crystal	symmetry	system	functional	volume per atom [Å3/atom]	experiment
B₃N₂As	I4̄m2	-	GGA-PBE	8	-
TiRhAl2	P3m1	-	LDA	15	-
CaCN₂ (calcium carbodiimide)	C2/m	-	PET-OMAD-S (machine-learned potential)	14	CaCN2 (R-3m): volume = 14.54 Å³/atom (diffraction)
InGaAlP₃	P3m1	+2.4% uniaxial deformation along [0001]	PET-OMAD-S+D3(BJ) (machine-learned potential)	22	-
Nb2WCN2	P3m1	-	r²SCAN	11	-
hcp cadmium metal	-	-	LDA	19	volume = 21.59 Å³/atom (diffraction)
InAlP₂	P3m1	+1.6% (0001) biaxial strain	MACE-MPA-0 (machine-learned potential)	24	-
rutile SnO2	P42/mnm	-2% biaxial strain in the (001) plane	revTPSS	12	unstrained SnO2 (P42/mnm): volume = 11.92 Å³/atom (diffraction)
cubic barium difluoride	Fm3̄m	-	PET-OMAD-S (machine-learned potential)	19	volume = 19.86 Å³/atom (diffraction)
K2S	Fm-3m	-	PW91	34	volume = 33.65 Å³/atom (diffraction)
zinc blende silver(I) bromide	-	-	GGA-PBE	31	AgBr (Fm-3m): volume = 24.07 Å³/atom (diffraction)
GaAl₂P₂As	P3m1	-	GFN1-xTB (tight binding)	22	-
CaF2-type platinum dialuminide	-	-	LDA	17	volume = 17.20 Å³/atom (diffraction)
GaAlP₂	P3m1	+2% (0001) biaxial strain	r²SCAN	21	-
AlN (aluminium nitride)	-	+1.2% (0001) biaxial strain	r2SCAN+D4	10	unstrained AlN (P63mc): volume = 10.43 Å³/atom (diffraction)
GaBNP	P3m1	+1.2% (0001) biaxial strain	AM05	12	-
cubic potassium tantalum oxide	-	+1% (001) biaxial strain	GGA-PBEsol	13	unstrained KTaO3 (Pm-3m): volume = 12.69 Å³/atom (298 K, diffraction)
AgIr₃	Pm3̄m	-	LDA	14	-
RuAl (ruthenium monoaluminide)	P6₃/mmc	-	rev-vdW-DF2	14	RuAl (Pm-3m): volume = 13.39 Å³/atom (diffraction)
Cs₂NaSbCl₆ double perovskite	Fm3̄m	-	SCAN	31	-
V	Im-3m	-	MS2	13	volume = 13.89 Å³/atom (diffraction)
zinc blende aluminium phosphide	F4̄3m	pressure: 1.5 GPa	GFN1-xTB (tight binding)	21	-
NiAs-type ScTe	P63/mmc	-	GGA-PBEsol	25	-
Mg3PbS4	Pm-3m	-	LAK	21	-
D022 titanium trialuminide	-	-	r²SCAN	16	-
HfTiO4	I41/amd	-	PET-OMAD-S+D3(BJ) (machine-learned potential)	12	-
TaW₂Mo	F4̄3m	-	PBE+SOC	16	-
GaP (gallium(III) phosphide)	-	-	GGA-PBEsol	20	volume = 20.24 Å³/atom (diffraction)
CdCl2	R-3m	+2.4% uniaxial strain along [11-20]	PBE+D4	26	unstrained CdCl2 (R-3m): volume = 24.94 Å³/atom (diffraction)
BeZnS₂	P3m1	-3% (0001) biaxial strain	PET-MAD-S 1.6 (machine-learned potential)	16	-
D019 trititanium aluminide	-	pressure: 1.5 GPa	LDA	15	Ti3Al (P63/mmc) at ambient pressure: volume = 16.72 Å³/atom (300 K, diffraction)
ScAlN₂	P4/mmm	-0.5% uniaxial deformation along [110]	CHGNet 0.3.0 (machine-learned potential)	10	-